DFT results

W-Mo-Sn compound WMoSn (space group I4/mmm, no. 139) by DFT-PBEsol => electronic density of states near the Fermi level (within about 0.2 eV) 0.344 states/eV per atom, shear modulus (VRH average) 93.25 GPa, polycrystalline Young's modulus (Hill) 235.9 GPa, single-crystal elastic constant C11 330.1 GPa, single-crystal elastic constant C12 85.52 GPa, single-crystal elastic constant C13 102.9 GPa
Nb-Au compound NbAu (space group P4/mmm, no. 123) by DFT (r2SCAN) => enthalpy of formation -0.1 eV per atom
Ga1 Ge1 K1 S3 Se1 (space group P1, no. 1) by DFT (r2SCAN) => enthalpy of formation -0.9 eV per atom
Mg3Ta2O8 (space group R-3m) by DFT (r2SCAN) (remark: doubtful) => hole conductivity effective mass (directional harmonic mean) 2.450 m₀
ordered Mg0.25Zn0.75O (space group P3m1, no. 156), +2.25% [0001] uniaxial strain, lateral dimensions fixed by hybrid DFT (HSE06) => calculated smallest valence-to-conduction band gap at the same k-point 2.828 eV [experiment: Mg0.25Zn0.75O (alloy, P63mc): band gap = 3.83 eV (film, optical absorption)]
zirconium manganese oxide ZrMn2O6 (space group P-31m, no. 162) by DFT (LDA) (remark: not the ground state) => net magnetization 0.7 μ_B/atom
yttrium lanthanum indium oxide Y2LaInO (space group P4/mmm, no. 123), at the lattice parameters of Y2ScInO by DFT (r2SCAN) (remark: doubtful) => c-axis electron-phonon resistivity at 300 K 40.37 μΩ cm
CuAu-ordered copper aluminium diselenide, uniaxial strain ε = -0.8% along [110] by vdW-DF-cx => mean atomic volume 21 Å³ per atom [experiment: unstrained CuAlSe2 (I-42d): volume = 21.54 Å³/atom (diffraction)]